Crystal; Symmetry; Case; Method; Remark; Result; expt.
RbLi5Bi2; P3m1; -; hybrid DFT (HSE06); without LO-TO splitting; top optical phonon 433 cm⁻¹; -
GaAl₂B₂P₅; Cm; +4.5% [010] uniaxial strain, lateral dimensions fixed; DFT (LDA); -; "energy relative to the unstrained cell 18.91 meV/atom; uniaxial stress, positive in tension 8.000 GPa"; -
mercury selenide; P4₂/mnm; -; DFT (r2SCAN); -; volume 31.1 Å³ per atom; HgSe (F-43m): volume 28.15 Å³/atom (diffraction)
HgAsP; P3m1; -; DFT-PBEsol; -; bulk modulus 19 GPa; -
WSi2C3; Imm2; +1.5% uniaxial strain along [001]; WC; -; density of states within about 0.2 eV of the Fermi level 0.437 states/eV per atom; -
NiPt₇; Fm3̄m; biaxial ε∥ = +1%, (001) plane; MACE-MPA-0 (machine-learned potential); without LO-TO splitting; top optical phonon 196 cm⁻¹; -
Ba₅Sb₄O₁₅; P3̄m1; -; r2SCAN+D3(BJ); -; volume 14.2 Å³ per atom; -
ZnNiCoGe; I4̄m2; -; DFT-PBEsol; -; calculated band gap 0.00 eV; -
CuAuYMg; F4̄3m; -; DFT-PBEsol; -; "elastic constant C44 21.14 GPa; Drude plasma energy (mean over directions) 5.720 eV; resistivity times mean free path, ρλ (mean over directions) 9.948 10⁻¹⁶ Ω m²; Poisson's ratio (Hill average) 0.388; longitudinal speed of sound in a polycrystal 3.736 km/s; transverse speed of sound in a polycrystal 1.596 km/s"; -
ordered Sr₀.₈Ba₀.₂Te; I4/mmm; -; MACE-MPA-0 (machine-learned potential); -; "shear modulus (Hill average) 21.10 GPa; Young's modulus (Hill average) 52.23 GPa; elastic constant C11 59.53 GPa; elastic constant C12 28.77 GPa; elastic constant C13 11.08 GPa; elastic constant C33 77.72 GPa"; -
ordered AlSb₀.₄As₀.₆; Cm; -; B1WC; -; calculated band gap 1.69 eV; -
NbMn; Pm3̄m; -; r2SCAN+SOC; -; density of states within about 0.2 eV of the Fermi level 0.300 states/eV per atom; -
Cu₂YMg; Fm3̄m; -; DFT-PBEsol; -; energy of formation -0.18 eV per atom; -
CdBa₄Te₅; I4/mmm; -; BLYP; -; hole mass (harmonic mean over directions) 0.644 m_e; -
ZnMgLi₂K₂Te₄; Cm; -; TASK; -; hole mass (harmonic mean over directions) 0.755 m_e; -
MgGeO3; R32; -; DFT (r2SCAN); -; energy of formation -2.34 eV per atom; MgGeO3 (phase not stated): formation enthalpy -1208.3 kJ/mol (298 K)
c-boron nitride; -; -; DD-RSH-CAM; -; calculated band gap 6.68 eV; band gap 6.4 eV (cubic)
ordered MoS₀.₅Se₁.₅; C2/m; -; r2SCAN+rVV10; -; density of states within about 0.4 eV of the Fermi level 0.497 states/eV per atom; -
Y₂AsTe; R3̄m; -; DFT-PBEsol; -; "density of states within about 0.2 eV of the Fermi level 0.369 states/eV per atom; mean Fermi velocity 6.258 10⁵ m/s; shear modulus (Hill average) 45.29 GPa; Young's modulus (Hill average) 112.9 GPa; elastic constant C11 132.6 GPa; elastic constant C12 36.91 GPa"; -
NbHfY₂Si₂; P4̄m2; -; DFT-PBEsol; -; resistivity at 300 K 59.3 μΩ cm; -
In₂CdSiO₆; R3̄; -; AM05; -; hole mass (harmonic mean over directions) 1.696 m_e; -
Al₂In₂N₃Sb; Pmm2; -; DFT-PBEsol; -; volume 17.4 Å³ per atom; -
Mg2ScAg3; P4/mmm; -; r2SCAN+D3(BJ)-ATM; -; density of states within about 0.4 eV of the Fermi level 0.457 states/eV per atom; -
Mn₆N; P3̄1m; biaxial ε∥ = -0.8%, (0001) plane; r2SCAN+rVV10; -; "density of states within about 0.2 eV of the Fermi level 0.994 states/eV per atom; energy relative to the unstrained cell 2.134 meV/atom; mean in-plane stress, positive in tension -4.496 GPa"; -